Simulation summary

Cd5SSe2Te2 [R3m, rhombohedral]
functional: r2SCAN+SOC
calculated bandgap: 0.00 eV

Li2O [Fm-3m], +2.4% biaxial strain in the (110) plane
functional: r2SCANh
calculated bandgap: 6.43 eV
observed: unstrained Li2O (Fm-3m): band gap = 8.0 eV

Lu3K3Se2S4 [C2/m, monoclinic]
functional: r2SCAN+D3(BJ)
calculated bandgap: 2.62 eV

InAgSe2 [R-3m, rhombohedral], -1.5% [1-100] uniaxial strain
functional: GGA-PBEsol
calculated bandgap: 0.00 eV
observed: unstrained InAgSe2 (chalcopyrite, I-42d): band gap = 1.24 eV

rock-salt NaCl [Fm-3m], +0.8% biaxial strain in the (110) plane
functional: GW (G0W0 from LDA)
calculated bandgap: 8.03 eV
observed: unstrained NaCl (Fm-3m): optical gap = 7.9 eV (lowest absorption peak)

TaBiPbBaO6 [Cm, monoclinic]
functional: GW (G0W0 from HSE06)
calculated bandgap: 3.19 eV

ZnRhPtTa [I-4m2, tetragonal]
functional: r2SCAN+rVV10
calculated bandgap: 0.00 eV

Zn2HgSe3 [Imm2, orthorhombic]
functional: CAM-B3LYP
calculated bandgap: 3.78 eV

In5PSb4 [I-4, tetragonal]
functional: r2SCAN+rVV10
calculated bandgap: 0.25 eV

GaHg2CsSe4 [I222, orthorhombic]
functional: r2SCANh
calculated bandgap: 2.29 eV

Cd4SnSe5 [I-4, tetragonal], (001)-plane biaxial strain: +1%
functional: HSE
calculated bandgap: 1.90 eV

TiSnS2Se2 [P3m1, trigonal]
functional: r2SCAN+rVV10
calculated bandgap: 0.28 eV

Rh2LaSi2N [I4/mmm, tetragonal], (100)-plane biaxial strain: +3%
functional: HSE
calculated bandgap: 0.00 eV

Al3Cu [P4/nmm, tetragonal], keeping the AgAl3 lattice
functional: HSE
calculated bandgap: 0.00 eV

Sn2TiSe6 [R-3, rhombohedral]
functional: mBEEF
calculated bandgap: 0.00 eV

Ni3N [P6_322, hexagonal], (10-10)-plane biaxial strain: +2.4%
functional: BLYP
calculated bandgap: 0.00 eV